[HSE06] cubic In₃GaP₄ [P4̄3m, No. 215]: calculated direct band gap = 1.697 eV [lab value: In0.75Ga0.25P (P63mc): band gap 1.6 eV (nanostructure, 10 K, photoluminescence assigned to band-to-band emission)]
[r²SCAN] hexagonal NaBeSb [P6₃/mmc, No. 194]: calculated direct band gap = 1.942 eV
[HSE06] ScGe2SbTe5 [P3m1]: calculated direct band gap = 0.664 eV
[HSEsol] WMo3O12, sheet, +2% uniaxial strain in its plane, at right angles to a shortest lattice vector, other dimensions held: calculated direct band gap = 1.886 eV
[GW (G0W0 from PBE)] orthorhombic H [Cmmm, No. 65]: calculated direct band gap = 15.16 eV [lab value: H2 (solid, P63/mmc): band gap 15.0 eV (solid molecular hydrogen)]
[PBE] zinc-blende CdS, -2% biaxial strain in the (001) plane: calculated direct band gap = 1.011 eV [lab value: unstrained CdS (zincblende, F-43m): band gap 2.4 eV (300 K, direct)]
[PBE+D3(BJ)] BiSbS3 [C2/m]: calculated direct band gap = 0.657 eV
[HSE06@PBE] tetragonal SnSiO₄ [I4₁md, No. 109], +1.2% biaxial strain in the (001) plane: calculated direct band gap = 4.289 eV
[GLLB-SC] rhombohedral MgB₂ZrO₆ [R3̄, No. 148], -2.25% biaxial strain in the (0001) plane: calculated direct band gap = 7.817 eV
[PBEsol] rhombohedral CaPbS₂ [R3̄m, No. 166]: calculated direct band gap = 1.613 eV
[LAK] rhombohedral Sr₂HgB₂O₆ [R3̄m, No. 166], -2% biaxial strain in the (0001) plane: calculated direct band gap = 2.025 eV
[TASK] zinc-blende ZnS, -1% uniaxial strain along [111]: calculated direct band gap = 3.863 eV [lab value: unstrained ZnS (zincblende, F-43m): band gap 3.66 eV (300 K)]
[r²SCAN] monoclinic In₃PAsSb [Cm, No. 8], +1.5% uniaxial strain along [100] (remark: doubtful: the gap is so narrow that the bands may be crossed or inverted): calculated direct band gap = 0.016 eV
[r²SCAN] cubic RbBr [Fm3̄m, No. 225], on the lattice of KBr: calculated direct band gap = 5.315 eV [lab value: unstrained RbBr (Fm-3m): band gap 7.7 eV (single crystal)]
[PBE] monoclinic Cu₂InAlO₄ [P2/m, No. 10], -0.8% biaxial strain in the (001) plane: calculated direct band gap = 1.048 eV
[PBE+D3] hexagonal PbSi₄C₇ [P6̄, No. 174], on the lattice of GeSi4C7: calculated direct band gap = 0.281 eV